orthorhombic gadolinium molybdenum oxide (Gd4Mo4O11) in No. 55 | derived from Berry phases for the Born charges (r²SCAN+U) | largest principal component of the Born dynamical charge on molybdenum: 3.51 e
monoclinic lanthanum vanadium oxide (LaV3O9) in No. 11, (001) slab | r2SCAN | valence band maximum below the vacuum level: 7.79 eV
rhombohedral intermetallic Gd3Pd4 in No. 148 | r²SCAN, quasi-harmonic to first order | average linear CTE at 300 K (r2SCAN): 12.37 ppm/°C | average linear thermal expansion coefficient from 300 to 1000 K calculated with r2SCAN: 12.6 ppm/°C | r2SCAN-calculated mean Grüneisen constant at 300 K: 1.79 | constant-volume thermal pressure coefficient at 300 K from the r2SCAN functional: 3.49 MPa/K
Cd4BeSe5 in I-4 | r²SCAN's bands fitted to HSE06's (with spin-orbit coupling) | Eg used (HSE06+SOC): 1.84 eV
LuRu2Si2 in I4/mmm | r2SCAN | average volume per atom: 16.1 Å³/atom; vs experimental value: volume = 16.06 Å³/atom (diffraction)
rhombohedral intermetallic Zr2NiGa3 in No. 166 | r2SCAN | average volume per atom: 16.1 Å³/atom
monoclinic ErBO3 in No. 15 | HSE06 (remark: 4f levels left out) | calculated min. direct gap: 7.45 eV
Hg3MoO6 in P-1 | r²SCAN+rVV10 | average volume per atom: 15.1 Å³/atom
zincblende BP | HSE06 | lattice thermal conductivity along the most conductive direction at 300 K from the Boltzmann transport equation with HSE06: 555.52 W/(m K) | ΔκL/κL from natural to isotopically pure composition (HSE06, 300 K): 13.19 %
orthorhombic Co2SiO4 in No. 62 | r2SCAN | average volume per atom: 10.4 Å³/atom; vs experimental value: volume = 10.56 Å³/atom (diffraction)
Nd2Hf2O7 in Fd-3m | r2SCAN | heat of formation: -3.80 eV per atom
CdClF in P4/nmm | r²SCAN+D4 | total magnetic moment per atom: 0.00 μB per atom
CuMg2V2O8 in P21/c | HSE06, on the structure from r²SCAN+U, of the electrons alone, at long wavelengths | birefringence: 0.099 | refr. index: 1.966
orthorhombic intermetallic Mn2CoPb3 in No. 65 | r2SCAN | density ρ: 9.93 g/cm3 | energy relative to competing phases: 267 meV atom⁻¹ | cohesive energy: 3.11 eV per atom
orthorhombic Cu2SiSe2S in No. 36 | r2SCAN | average volume per atom: 19.5 Å³/atom
anti-PbCl2-type Rb2S, (102) slab | r²SCAN+rVV10 | surface energy σ: 0.36 J/m²
rhombohedral In4CdSb4Se in No. 160 | r²SCAN+rVV10 | compression modulus: 46 GPa
Hf2Zr3N4 in C2/m, spin-orbit: if heavy | Eliashberg theory (on r²SCAN's linear response, with PBEsol's spin-orbit correction) | isotropic Eliashberg Tc: 7.6 K | Tc (anisotropic Eliashberg, r2SCAN, any SOC correction included): 9.0 K | dimensionless e-ph coupling constant: 0.74 | logarithmic average phonon frequency ω_log in r2SCAN, including any spin-orbit correction: 24.5 meV | linear specific heat coefficient γel (r2SCAN, incl. any SOC correction): 15.94 mJ/(mol K²) | intrinsic London penetration depth from r²SCAN, with any correction for spin-orbit coupling: 62 nm
tetragonal rhodium zinc silicide (Rh4ZnSi2) in No. 123 | r2SCAN | r2SCAN plasma frequency: 6.25 eV | r2SCAN resistivity of a square wire of width 8 nm at 300 K: 17.1 uOhm cm | phonon-limited resistivity at 77 K from the Ziman formula (r2SCAN): 0.65 uOhm cm | τ_Drude(300 K): 26.2 fs | phonon-limited (1/ρ)(dρ/dT) at T = 300 K from r2SCAN: 0.377 % per K | resistivity ratio of the least conductive to the most conductive direction at the r2SCAN level: 1.01
tetragonal BaSiP2 in No. 122, temperature: 600, bands: hse06, carriers: holes, doping: 19 | AMSET without the carriers' screening of phonons (r²SCAN's bands fitted to HSE06's, with spin-orbit coupling) | AMSET thermopower at 600 K for 10¹⁹ cm⁻³ hole doping: 328 uV/K | AMSET-calculated p-type power factor maximized over carrier concentration at 600 K: 5.1 μW/(cm K²) | p-type PF_max (AMSET, best axis, 600 K): 7.1 μW/(cm K²) | AMSET p-type PF_best/PF_worst at 600 K and the optimal doping for the best axis: 1.8 | figure of merit zT at 600 K and optimal hole doping, using an assumed value of κl: 0.25
orthorhombic intermetallic YMg3Ga2 in No. 71 | r2SCAN | modulus of rigidity: 36 GPa | Young's modulus E: 89 GPa
CrB-type AlHf, (001) slab | r2SCAN | surface energy σ: 1.92 J/m²
HfZrO4 in P21/c | Boltzmann equation in r²SCAN | relative coherence contribution to the lattice thermal conductivity at 300 K (BTE, r2SCAN): 2.87 % | max/min LTC anisotropy at 300 K (DFT-r2SCAN + BTE): 1.33 | minimum over directions of the r2SCAN lattice thermal conductivity (LTC) at 300 K: 12.9 W/(m K) | mean relative phonon linewidth at 300 K (BTE, r2SCAN): 1.77 % | r2SCAN BTE lattice thermal conductivity at 300 K, averaged over x, y and z: 14.45 W/(m K)
orthorhombic intermetallic NaInSn2 in No. 19, temperature: 300, carriers: holes, doping: 19 | strained cells' stresses (r²SCAN+rVV10) | longitudinal elastic constant supplied to AMSET: 64 GPa